* melilite-type MgO7Si2Sr2, fixed Sr2MgGe2O7 cell: r²SCAN computed smallest direct gap 5.149 eV
* rhombohedral ordered In0.2Ga0.4Al0.4N (R3m, no. 160), [1-100] axis strained uniaxially by +3%: MACE-MPA-0+D3(BJ) (machine-learned potential) energy relative to the unstrained cell 7.994 meV/atom, uniaxial stress, positive in tension 7.409 GPa
* spinel CdGa2O4 (Fd-3m): optB88-vdW (remark: doubtful) hole mass (harmonic mean over directions) 1.401 m_e
* rhombohedral GeSe: LDA volume 21.4 Å³ per atom; vs observed: GeSe (Pnma): volume = 22.57 Å³/atom (diffraction)
* trigonal C3Ge3Si5Sn (P3m1, no. 156): GGA-PBE volume 16.8 Å³ per atom
* orthorhombic C2VW (Pmm2, no. 25), (001) biaxial strain, ε_∥ = +3%, ε_⊥ = 0: revTPSS density of states within about 0.2 eV of the Fermi level 0.765 states/eV per atom, mean Fermi velocity 2.944 10⁵ m/s
* LaScB2Se6 (R-3): MACE-MPA-0 (machine-learned potential) (remark: without LO-TO splitting) highest zone-center phonon 628 cm⁻¹
* Heusler AuCuZn2, [111] axis strained uniaxially by -2%: GGA-PBE (remark: doubtful) energy relative to the unstrained cell 2.597 meV/atom, uniaxial stress, positive in tension -3.147 GPa